Calculated properties

With DFT-HSE06, we obtain for monoclinic ordered Sn<sub>0.75</sub>Ge<sub>0.25</sub>Se (space group P2/c, monoclinic) (remark: doubtful: it includes the strain energy of another functional's geometry) an enthalpy of formation of -0.31 eV/atom.

Calculations on Hf3ZrTi2Ge3 (space group Amm2) with DFT-r2SCAN yield an average nearest-neighbor distance around Zr (CN = 4) of 2.720 Å.

Calculations on the (010) surface of HfVO4 (space group P2/c) (15.3 Å film) with r2SCAN+D3(BJ)-ATM yield a net magnetic moment μ of 0.17 μ_B/atom.

Calculations on tetragonal In<sub>2</sub>SbSe(110) (space group P4/mmm, tetragonal) (5.9 Å thick film) with DFT-r2SCAN yield an average nearest-neighbour interatomic distance of 2.862 Å, a z<sub>max</sub> − z<sub>min</sub> of the slab's atomic positions of 3.761 Å and a smallest interatomic separation of 2.756 Å.

With PET-MAD-S 1.6 (machine-learned potential), we obtain for tetragonal Sn<sub>2</sub>Si<sub>5</sub>C (space group I-4, tetragonal) a compression modulus of 87 GPa.

Calculations on SrZnO2 (space group Pnma) with HLE16 yield a computed bandgap energy of 3.69 eV. Measurements on SrZnO2 (Pnma) find a band gap of 3.95 eV (nanostructure, optical absorption edge).

Calculations on a neutral Au vacancy (site 2 of 4) in VAu6Cu (space group Pmmm) (32-atom cell, from the pure elements) with PET-OMat-S (machine-learned potential) yield a defect formation energy of 0.53 eV.

With DFT-r2SCAN, we obtain for Sb4AsTe7 (space group P-3m1) an electronic DOS in a window of about ±0.4 eV centered on the Fermi energy of 0.368 states/eV per atom.